* Al2CTe (R3m), (11-20) surface, 7.3 Å film: HSE06 calculated smallest valence-to-conduction band gap at the same k-point 1.576 eV
* delafossite CuYO2 (R-3m, rhombohedral), (11-20) surface, 7.0 Å film: r²SCAN+rVV10 calculated smallest valence-to-conduction band gap at the same k-point 2.580 eV
* aluminium tantalate (AlTaO4) (I41md, tetragonal), (110) surface, 4.6 Å film: PBE calculated smallest valence-to-conduction band gap at the same k-point 3.879 eV
* carbon (C) (Fd-3m, cubic), (111) surface, 4.1 Å film, hydrogen-capped: rSCAN calculated smallest valence-to-conduction band gap at the same k-point 3.364 eV; vs measured: bulk C (diamond, Fd-3m): smallest direct gap = 7.02 eV (single crystal, 295 K, type IIb, optical)
* ordered chalcopyrite zinc tin diphosphide, (110) surface, 8.0 Å film: PBEsol calculated smallest valence-to-conduction band gap at the same k-point 1.110 eV; vs measured: bulk ZnSnP2 (chalcopyrite, I-42d): band gap = 1.45 eV
* zinc-blende BP (F-43m), (110) surface, 20.8 Å film: HSE06 calculated smallest valence-to-conduction band gap at the same k-point 2.283 eV; vs measured: BP (F-43m): smallest direct gap = 4.25 eV (film, photo- and electroreflectance)
* PtS (P42/mmc), (101) surface, 12.2 Å film: PBE0@PBE calculated smallest valence-to-conduction band gap at the same k-point 2.169 eV; vs measured: bulk PtS (tetragonal, B17, P42/mmc): optical gap = 0.8 eV (polycrystal)
* ordered Mg0.5Cd0.5Te (P3m1, trigonal), (11-20) surface, 7.0 Å film: HSE06@PBE calculated smallest valence-to-conduction band gap at the same k-point 2.799 eV
* ordered Ge0.5Si0.5O2 (C2, monoclinic): HSE06@PBE calculated smallest valence-to-conduction band gap at the same k-point 6.176 eV
* WO2Br2 (Pmma), sheet, 2 layers: HSE06@PBE calculated smallest valence-to-conduction band gap at the same k-point 1.980 eV
* beta-InGaO3, (100) surface, 12.9 Å film: PBEsol+D3(BJ) calculated smallest valence-to-conduction band gap at the same k-point 1.517 eV; vs measured: bulk InGaO3 (β-Ga2O3 type, C2/m): band gap = 3.3 eV (approximate)
* Ga3P2As (Cm, monoclinic), (010) surface, 5.8 Å film: PBE0@PBE calculated smallest valence-to-conduction band gap at the same k-point 1.946 eV
* ilmenite-type LN, (0001) surface, 9.5 Å film: optB88-vdW calculated smallest valence-to-conduction band gap at the same k-point 3.928 eV; vs measured: bulk LiNbO3 (R3c): smallest direct gap = 3.9 eV (single crystal, 298 K, direct transition)
* Cd4ZnS3Se2 (Imm2), (100) surface, 6.2 Å film: optB86b-vdW calculated smallest valence-to-conduction band gap at the same k-point 1.702 eV
* wurtzite zinc(II) sulfide (P63mc, hexagonal), (10-10) surface, 6.5 Å film: HSE06 calculated smallest valence-to-conduction band gap at the same k-point 3.682 eV; vs measured: bulk ZnS (2H, P63mc): band gap = 3.91 eV (2 K, gap at Gamma)
* Bi3SbSeTe5 (Cm, monoclinic): HSE06 calculated smallest valence-to-conduction band gap at the same k-point 0.489 eV
* HfZrSe4 (C2/m), sheet, 2 layers: HSE06@PBE calculated smallest valence-to-conduction band gap at the same k-point 1.137 eV
* 2H-SiC (P63mc): HSE06@PBE calculated smallest valence-to-conduction band gap at the same k-point 5.060 eV; vs measured: SiC (cubic, F-43m): smallest direct gap = 6.0 eV (300 K)
* alpha-NaFeO2-type potassium bismuth disulfide, (11-20) surface, 4.2 Å film: HSE06@PBE calculated smallest valence-to-conduction band gap at the same k-point 3.167 eV; vs measured: bulk KBiS2 (alloy, Fm-3m): band gap = 1.23 eV (diffuse reflectance)
* ordered Hf0.5Ti0.5O2 (P21/m, monoclinic), (010) surface, 5.5 Å film: PBE calculated smallest valence-to-conduction band gap at the same k-point 3.630 eV
* PbSnTe2 (lead tin telluride) (R-3m, rhombohedral), (11-20) surface, 8.9 Å film: LDA calculated smallest valence-to-conduction band gap at the same k-point 0.618 eV
* ordered Hg0.5Zn0.5Te (P3m1, trigonal), (11-20) surface, 8.9 Å film: RPBE+D3(BJ) calculated smallest valence-to-conduction band gap at the same k-point 1.617 eV
* ordered InSe0.5S0.5 (P3m1, trigonal), sheet, 1 layer: HSE06@PBE calculated smallest valence-to-conduction band gap at the same k-point 2.530 eV
* YDS (Y2Si2O7), (110) film, about 11 Å thick, with S for the outermost O: HSE06@PBE calculated smallest valence-to-conduction band gap at the same k-point 5.656 eV
* K2PtH4 (potassium platinum hydride) (I4/mmm, tetragonal), (100) surface, 14.2 Å film: PBEsol calculated smallest valence-to-conduction band gap at the same k-point 2.524 eV
* ordered In0.4Ga0.6P0.2As0.8 (I-4m2, tetragonal): PBEsol calculated smallest valence-to-conduction band gap at the same k-point 0.152 eV
* Si3C2Ge (C2221), (110) surface, 13.6 Å film: PBEsol calculated smallest valence-to-conduction band gap at the same k-point 0.644 eV
* Sb2Se2Te (R3m): PBE0@PBE (remark: doubtful: the step to a band edge, which was taken from another method's bands, may not hold here) calculated smallest valence-to-conduction band gap at the same k-point 0.658 eV
* 1T-hafnium(IV) selenide, sheet, 4 layers: HSE06 calculated smallest valence-to-conduction band gap at the same k-point 2.164 eV; vs measured: bulk HfSe2 (1T, P-3m1): smallest direct gap = 2.02 eV (reflectivity)
* AgAlSSe (Cc, monoclinic), (010) surface, 4.2 Å film: HSE03 calculated smallest valence-to-conduction band gap at the same k-point 3.748 eV
* CsCNO (Pnma, orthorhombic), (010) surface, 9.6 Å film: PBE+D4 calculated smallest valence-to-conduction band gap at the same k-point 4.512 eV
* tungsten disulphide (WS2) (P63/mmc, hexagonal), sheet, 3 layers: HSE06@PBE calculated smallest valence-to-conduction band gap at the same k-point 2.389 eV; vs measured: bulk WS2 (P63/mmc): smallest direct gap = 2.0 eV (300 K, A exciton transition energy, exciton binding not added)